Simulation summary

crystal, space group, case, method, remark, result, experimental value
Sr3HfTi2O9, P4/mmm, at 12 GPa, PBE, -, volume per atom 12.2 Å3/atom, -
HfSeTe, -, "sheet, +1.5% biaxial strain in its plane", MACE-MPA-0 (machine-learned potential), -, "strain energy 3.781 meV/atom; average in-plane stress σ_2D (+ tensile, − compressive) 0.895 N/m", -
Nb1 Ni1, #187, -, PBEsol, -, formation energy 0.06 eV/atom, "Nb6.5Ni6.5 (alloy, R-3m): formation enthalpy -293.8 kJ/mol, or -0.2342 eV/atom (calorimetry)"
In1 N3 Sc2, #164, uniaxially strained by -1% along [0001], r2SCAN+D3(BJ), -, average electron effective mass 0.55 m_e, -
Au1 Br4 Li3, #139, lattice fixed to that of Li3AuCl4, PBE, -, "near-Fermi-level density of states (DOS, window half-width ≈ 0.2 eV) 0.072 states/eV per atom", -
2H-WSe2, #194, -, rev-vdW-DF2, -, formation energy -0.55 eV/atom, formation enthalpy -190 kJ/mol (at 298 K)
O6 Re1 W1, #123, -, revPBE, -, incompressibility 239 GPa, -
Ge1 O6 Si2, #5, under biaxial strain of -1.2% in the (001) plane, PBEsol, -, unit-cell parameter a 8.555 Å; unit cell dimension b 4.860 Å; length of lattice vector c 5.526 Å; density 3.250 g/cm3; average nearest-neighbor distance 1.635 Å; minimum first-shell distance around Ge 1.738 Å, -
YB6, Pm-3m, +2.25% biaxial strain in the (111) plane, CHGNet 0.3.0 (machine-learned potential), -, volume per atom 9.9 Å3/atom, -
Re3 Ru5, #25, -, r2SCAN, -, "near-Fermi-level density of states (DOS, window half-width ≈ 0.2 eV) 0.707 states/eV per atom", -
Zn3 Zr1, #221, -, r2SCAN, -, elastic tensor component C44 78.34 GPa; Poisson's ratio from the Hill-averaged bulk and shear moduli 0.300; longitudinal sound speed in the polycrystalline material 4.864 km/s; transverse elastic wave velocity in the polycrystal 2.601 km/s; elastic-constant Debye temperature T_D 340.1 K, -
Cd1 O4 Sn1 Zn1, #51, -, HSE06, -, theoretical bandgap energy 1.98 eV, -
Cd1 O2 Sn1, #99, -, PBE+D3(BJ), -, hole effective mass (harmonic mean over directions) 0.727 m_e, -
Re1 S3 Se1 W1, #156, -, revTPSS, -, net magnetic moment μ 0.09 μB per atom, -
Ag1 Hf2, #65, -, PBEsol, doubtful: it includes the strain energy of another functional's geometry, total energy with respect to the I4/mmm-ordered phase 217.1 meV/atom, -
Ga1 In1 P2, #156, uniaxially strained by +2% along [0001], PBEsol, -, volume per atom 22.9 Å3/atom, -